HSE06 gives rhombohedral potassium aluminum germanide K5AlGe8 (space group No. 166) a calculated Eg (direct) of 1.71 eV and a calculated band-gap energy (incl. SOC) of 1.62 eV.
HSE06 predicts that tetragonal barium tin telluride Ba4SnTe5 (space group No. 79) has a calculated Eg (direct) of 2.46 eV, a calculated band-gap energy (incl. SOC) of 2.12 eV and a calculated min. direct gap (incl. SOC) of 2.36 eV.
HSE06 gives triclinic C9H16B9NO (space group No. 2) a calculated Eg (direct) of 3.86 eV and a calculated band-gap energy (incl. SOC) of 3.83 eV.
HSE06 gives Na2PbMnBr6 (space group R3) a calculated Eg (direct) of 4.27 eV and a calculated band-gap energy (incl. SOC) of 3.54 eV.
HSE06 predicts that trigonal InGeS3 (space group No. 162) has a calculated Eg (direct) of 2.65 eV and a calculated band-gap energy (incl. SOC) of 1.91 eV.
r²SCAN+U gives triclinic barium silver cobalt fluoride BaAgCoF6 (space group No. 1) a calculated Eg (direct) of 1.70 eV.
HSE06 predicts that C20H20Cu5N6O14 (space group P-1) has a calculated Eg (direct) of 3.87 eV.
HSE06 gives orthorhombic zinc vanadium oxide ZnVO3 (space group No. 63) a calculated Eg (direct) of 4.03 eV.
HSE06 predicts that rhombohedral Bi3O3(AsO4) (space group No. 160) has a calculated Eg (direct) of 3.40 eV, a calculated band-gap energy (incl. SOC) of 3.06 eV and a calculated min. direct gap (incl. SOC) of 3.19 eV.
HSE06 gives cubic cesium ruthenium bromide Cs2RuBr6 (space group No. 225) a calculated Eg (direct) of 1.59 eV.
HSE06 gives monoclinic lithium manganese platinum oxide Li2MnPtO6 (space group No. 5) a calculated Eg (direct) of 0.96 eV.
HSE06 gives UCmO4 (space group R-3m) a calculated Eg (direct) of 2.87 eV.
HSE06 predicts that monoclinic calcium nickel fluoride CaNiF5 (space group No. 14) has a calculated Eg (direct) of 3.51 eV.
HSE06 gives cubic Ge(SeO3)2 (space group No. 205) a calculated Eg (direct) of 5.19 eV and a calculated band-gap energy (incl. SOC) of 5.08 eV. When Ge(SeO3)2 (P21/c) is measured, the band gap is 5.27 eV (powder, optical diffuse reflectance).
HSE06 predicts that orthorhombic strontium platinum phosphide Sr3PtP2 (space group No. 62) has a calculated Eg (direct) of 0.60 eV, a calculated band-gap energy (incl. SOC) of 0.60 eV and a calculated min. direct gap (incl. SOC) of 0.63 eV.
HSE06 gives monoclinic NiTeO4 (space group No. 14) a calculated Eg (direct) of 2.69 eV and a calculated band-gap energy (incl. SOC) of 2.68 eV.